{"compound": "PtGaAl", "space_group": "F-43m", "system": "pH: 7", "method": "a Pourbaix diagram (r²SCAN, with tabulated energies of ions and oxides)", "driving force to decompose in water at pH 7 and 0 V [eV per atom]": 1.26, "share of its atoms other than O and H that dissolve or leave as gas at pH 7 and 0 V [%]": 0.0, "volume of the solids with oxygen that it turns into at pH 7 and 0 V, over its own": 1.2}